First-principles data

Au1 O2 Y1 (R-3m)
functional: r2SCANh
calculated minimum vertical gap between the valence and conduction bands: 3.62 eV
calculated fundamental gap including spin–orbit effects: 3.32 eV
density: 8.04 g/cm^3
energy above the convex hull of competing phases: 49 meV per atom

hafnium tungstate (C2/m)
functional: HSE
cell volume per atom: 17.0 Å³/atom

As1 P1 Ru1 (Pmn21), temperature: 300, mass of: As, mass: 31.0
functional: Boltzmann equation in r2SCAN, with As's mass set to 31
Tr(κph)/3 at T = 300 K from the phonon Boltzmann equation at the r2SCAN level, with one atomic species assigned a different mass: 35.50 W/m-K
lattice thermal conductivity along the most conductive direction at 300 K (BTE, r2SCAN, atomic mass of one element changed): 37.84 W/m-K
r2SCAN BTE phonon thermal conductivity κph in the direction of poorest heat conduction at 300 K, with one element assigned a different mass: 32.59 W/m-K
ratio of κph along the most conductive direction to that along the least conductive at 300 K with one element assigned a different mass (Boltzmann transport, r²SCAN meta-GGA): 1.16
direction-averaged κL at 300 K without isotope scattering (r2SCAN phonon BTE, modified atomic mass for one element): 38.05 W/m-K
mean relative phonon linewidth at 300 K (BTE, r2SCAN, one element's mass changed): 0.40 %

indigane (R-3c)
functional: r²SCAN
calculated VBM–CBM gap: 0.00 eV

MoAlSi (P3112)
functional: Meep, on r2SCAN
WGP extinction ratio at 365 nm: 46.3 dB
wire-grid transmittance T at λ = 365 nm: 58 %

SrGeO3 (P-1)
functional: r²SCAN
K0: 72 GPa
measured: SrGeO3 (Pm-3m): bulk modulus = 203 GPa (powder, synchrotron X-ray diffraction at 22-55 GPa)

Cd1 In1 Li1 Te4 Zn1 (I-4)
functional: r²SCAN
elastic shear modulus: 15 GPa
tensile modulus: 40 GPa

O1 Y3 (R-3c)
functional: r²SCAN
cell volume per atom: 23.3 Å³/atom

Ba2 O6 Pb1 Tl1 (C2/m)
functional: r²SCAN
cell volume per atom: 15.8 Å³/atom

K2TeSe (P31m)
functional: HSE06+D3
cell volume per atom: 35.5 Å³/atom

As3 Pd1 (Im-3)
functional: r²SCAN
r2SCAN square-wire resistivity ρ (w = 8 nm, T = 300 K): 86.0 μΩ·cm

O7 Pd2 Y2 (Fd-3m)
functional: Meep, on r2SCAN with the gap of HSE06
WGP extinction ratio at 193 nm: 13.8 dB
wire-grid transmittance T at λ = 193 nm: 25 %

B1 C8 P1 Si8 (P3m1)
functional: Boltzmann equation in r2SCAN+rVV10
remark: without scattering by electrons
lattice thermal conductivity anisotropy ratio κ_max/κ_min at 300 K (BTE, r2SCAN): 1.42
worst-direction phonon thermal conductivity kph at 300 K (Boltzmann transport, r2SCAN): 263.79 W/m-K
directionally averaged lattice thermal conductivity κL at 300 K from the r2SCAN phonon BTE: 338.34 W/m-K
average lattice thermal conductivity at 300 K for a grain size of 20 nm (r2SCAN+rVV10): 29.18 W/m-K

Ag1 Bi8 Cu7 O8 S6 Se2 (Pm)
functional: r2SCAN+rVV10
K0: 85 GPa

BZO (Pm-3m)
functional: r2SCANh
static relative permittivity: 48.8
measured: BaZrO3 (perovskite, Pm-3m): static permittivity = 40 (ceramic)

Mo1 S2 Se2 W1 (P-6m2)
functional: HSE06+D3
formation energy: -0.82 eV atom⁻¹

orthorhombic PZO, temperature: 300
functional: Boltzmann equation in r2SCAN
average frequency-normalised phonon broadening at 300 K at the r2SCAN level: 9.5 %

Ba2 O6 Po1 Zr1 (Fm-3m)
functional: HSE
calculated VBM–CBM gap: 3.99 eV

Cd1 Cu1 Hg1 In1 Te4 (I-4)
functional: r²SCAN
density: 6.35 g/cm^3
atomisation energy per atom: 2.48 eV atom⁻¹

β-GaAlO3, temperature: 300, grain: 20
functional: HSE
HSE06 κph(300 K) along the crystallographic c axis from the Peierls–Boltzmann equation: 22.86 W/m-K

Nb2 Ti1 (P-3m1), spin-orbit: if heavy
functional: isotropic Eliashberg theory in r2SCAN
isotropic Eliashberg Tc: 17.5 K
measured: Nb2 Ti1 (Im-3m): superconducting temperature = 9.3 K

Cd1 Cu2 Se3 Si1 Te1 (Cm)
functional: r2SCAN+rVV10
density: 5.61 g/cm^3
energy above the convex hull of competing phases: 18 meV per atom
atomisation energy per atom: 3.51 eV atom⁻¹

SrIr2O4 (P21/m)
functional: HSE
calculated VBM–CBM gap: 3.20 eV

Ac1 B1 O5 Si1 (Pc), no spin
functional: HSE
formation energy: -3.06 eV atom⁻¹